At the the bands' velocities (r2SCAN, with PBEsol's spin-orbit correction) level, Bi2Pd (I4/mmm, #139) (spin-orbit: if heavy) shows a plasma energy ħω_p calculated with r2SCAN, including any SOC shift of 4.82 eV.
According to r2SCAN+rVV10, a (110)-oriented surface of TeOBr2 (Imm2, #44) has a surface energy σ of 0.2 J/m^2.
According to r2SCAN+rVV10, In4Te2S (Pnnm) has a theoretical density of 5.90 g/cm^3, an energy relative to competing phases of 39 meV atom⁻¹ and a cohesive energy E_c of 3.08 eV atom⁻¹.
According to r2SCAN, Ta2SmLaO8 (C2, #5) has a theoretical density of 8.08 g/cm^3 and an energy relative to competing phases of 9 meV atom⁻¹.
At the Boltzmann equation in r2SCAN level, Ru3CoSb9Te3 (R3, #146) shows a r2SCAN BTE coherent share of κ_lat at room temperature of 0.89 %, an anisotropy factor κ_lat(max)/κ_lat(min) at room temperature from the BTE with the r2SCAN meta-GGA of 1.13, a lowest directional κ_L at room temperature (r2SCAN, phonon BTE) of 9.59 W m-1 K-1, a ⟨Γ/ω⟩ (phonon BTE, r2SCAN, 300 K) of 0.34 %, an average κ_L at room temperature (BTE, r2SCAN) of 10.00 W m-1 K-1 and a direction-averaged κ_L (r2SCAN, 300 K, 50 nm grains) of 2.9 W m-1 K-1.
According to r2SCAN+rVV10, lithium chromite (Pnma, #62) (temperature: 300, grain: 20) (remark: without scattering by spins) has a largest principal value of the r2SCAN BTE lattice thermal conductivity tensor at room temperature of 21.40 W m-1 K-1, a directionally averaged lattice thermal conductivity κ_l at room temperature for a monoisotopic composition (Peierls–Boltzmann equation, r2SCAN) of 16.25 W m-1 K-1, a lattice thermal conductivity along the a axis at room temperature from the Boltzmann transport equation with r2SCAN of 13.59 W m-1 K-1, a lattice thermal cond. κ_latt ∥ b (T = 300 K, r2SCAN, Boltzmann eq.) of 21.40 W m-1 K-1 and a κ_L along c at room temperature (r2SCAN-BTE) of 12.94 W m-1 K-1.
According to PBEsol, PdAcGe3 (I4mm, #107) has a magnetization M of 0.0 μ_B/atom.
At the r2SCAN+rVV10 level, InCs2AsTe (C2/m, #12) shows a theoretical density of 4.56 g/cm^3 and a cohesive energy E_c of 2.80 eV atom⁻¹.
According to HSE06, NaAlSi3As2 (R3m) (temperature: 300) has a κ_ph at room temperature along the most thermally conductive direction, from the BTE at the HSE06 level of 15.88 W m-1 K-1, an average lattice thermal conductivity without isotope scattering at room temperature from the Boltzmann transport equation using HSE06 of 11.28 W m-1 K-1, a τ_4ph⁻¹/τ_tot⁻¹ for heat-carrying phonons at room temperature (HSE06, Boltzmann equation) of 19.8 %, a phonon mean free path at 50% cumulative lattice thermal conductivity at room temperature (BTE, HSE06) of 43.0 nm, an a-axis lattice thermal conductivity at room temperature (BTE, HSE06) of 15.88 W m-1 K-1 and a lattice contribution to the thermal conductivity along b at room temperature (Boltzmann transport, HSE06 hybrid functional) of 15.88 W m-1 K-1.
According to r2SCAN, Hg3InS4 (I-42m) has an intrinsic resistivity at 300 K of 79 μΩ cm.
At the r2SCAN level, Nb2Ta4Ca3O12 (Cmm2, #35) shows a B_0 of 173 GPa.
At the r2SCAN level, Al3Pd5 (Pbam, #55) shows a cell volume per atom of 14 A^3/atom.
According to Boltzmann transport at a constant relaxation time (r2SCAN's bands fitted to HSE06's, with spin-orbit coupling), PbSr2RaTe4 (Cmmm, #65) (temperature: 600, bands: hse06, doping: 21) has a p-type Seebeck coefficient S (CRTA, p = 10²¹ cm⁻³, T = 600 K) of 146 uV/K, a conductivity effective mass m*_c at 600 K for a hole concentration of 10²¹ cm⁻³ of 1.45 m0, a p-type Fermi surface complexity factor N_v*K* (10²¹ cm⁻³, 600 K) of 2.9, a p-type power factor maximised over carrier concentration at 600 K for a 10 fs scattering time of 43.3 μW/(cm K²), a p-type PF_max (best axis, 600 K, τ = 10 fs) of 45.5 μW/(cm K²) and a ratio of the maximum p-type power factor along the best axis to the worst-axis power factor at the same carrier concentration and 600 K of 1.1.
At the r2SCAN+U level, Ti2HfFeCu3LaO12 (P-1, #2) shows a theoretical density of 6.57 g/cm^3 and an energy relative to competing phases of 39 meV atom⁻¹.
At the r2SCAN level, a (100)-oriented surface of Zr3Ca2O8 (C2/m, #12) shows a surface energy σ of 0.8 J/m^2.
At the r2SCAN level, Zn2Ag9Si2 (I-43m, #217) shows a formation enthalpy of 0.1 eV atom⁻¹.
According to r2SCAN+rVV10, In2SbSe2 (C2/m, #12) has a shear elastic modulus of 19 GPa and a Young's modulus (Y) of 47 GPa.
At the r2SCAN level, ruthenium ditelluride (Pa-3, #205) shows a position of the strongest infrared absorption line of 229 cm-1, an IR intensity of the strongest mode of 952 km/mol per formula unit, a ΣI_IR/V (all modes) of 17.45 km/mol per Å³, a strongest IR peak intensity normalized to the sum of all IR intensities of 82 % and a highest zone-centre vibrational wavenumber excluding the longitudinal-optical (LO) shift of 229 cm-1. In experiments on it, the highest zone-centre phonon is 247 cm⁻¹ (single crystal, 80 K, far-infrared reflectance peak).
According to r2SCAN+rVV10, Al3YN4 (Cm, #8) has a cell volume per atom of 12 A^3/atom.
At the r2SCAN, for the best-conducting or the mean polarisation level, Sn3Li3Ge2 (P63/mcm, #193) shows an energy ħω_pl of the lowest plasma resonance (highest-conductivity or mean polarisation) of 13.84 eV.
At the r2SCAN level, Mg3BiN (P63/mmc) shows a B_0 of 78 GPa.
At the r2SCAN+rVV10 level, a (201)-oriented surface of PdRb6Ge4Cl24 (C2/m, #12) shows a surface energy σ of 0.1 J/m^2.
At the r2SCAN+rVV10 level, the (101) surface of VO2Cl (Pnma) shows a surface energy σ of 0.2 J/m^2.
At the a fit to the RPA's screening (on r2SCAN's bands) level, lithium scandium oxide (I41/amd, #141) shows an inverse range of the dielectric screening of 1.43 Å⁻¹.
According to phonons alone in r2SCAN, at 300 K, YCo2Si2 (I4/mmm) has an electron mean free path λ at room temperature (r2SCAN) of 13.1 nm.
According to r2SCAN, a (0001)-oriented surface of Ti7Na6O14 (R-3, #148) (remark: may be polar) has a surface energy σ of 1.1 J/m^2.
According to r2SCAN+rVV10, SnNa2GeI3Br3 (R3, #146) has a formation enthalpy of -1.0 eV atom⁻¹.
According to r2SCAN+rVV10, VTi2O6 (P42/mnm, #136) has a magnetization M of 0.0 μ_B/atom.
According to Meep, on r2SCAN with the gap of HSE06, thallous fluoride (Fm-3m, #225) has a wire grid polarizer contrast ratio at 193 nm of 37.3 dB and a WGP transmission T (λ = 193 nm) of 29 %.
According to r2SCAN, Ga2ZnGeN4 (Pmn21, #31) (temperature: 300) has a largest principal value of the r2SCAN BTE lattice thermal conductivity tensor at room temperature of 94.64 W m-1 K-1, a directionally averaged lattice thermal conductivity κ_l at room temperature for a monoisotopic composition (Peierls–Boltzmann equation, r2SCAN) of 99.73 W m-1 K-1, a four-phonon (4ph) share of scattering among the phonons responsible for heat transport at room temperature from the Peierls–Boltzmann equation in r2SCAN of 3.7 %, a phonon mean free path at 50% cumulative lattice thermal conductivity at room temperature (BTE, r2SCAN) of 596.0 nm, a lattice thermal conductivity along the a axis at room temperature from the Boltzmann transport equation with r2SCAN of 89.10 W m-1 K-1 and a lattice thermal cond. κ_latt ∥ b (T = 300 K, r2SCAN, Boltzmann eq.) of 90.59 W m-1 K-1.
At the r2SCAN level, the (110) surface of ZnTiN2 (I-42d) shows an IP of 4.6 eV.
According to a learned potential, at 300 K with vibrations, on a structure that the potential relaxed and DFT didn't, CuCo4Sc3 (Im-3m, #229) has a volume at room temperature from a machine-learned potential including vibrational effects of 14.13 A^3/atom.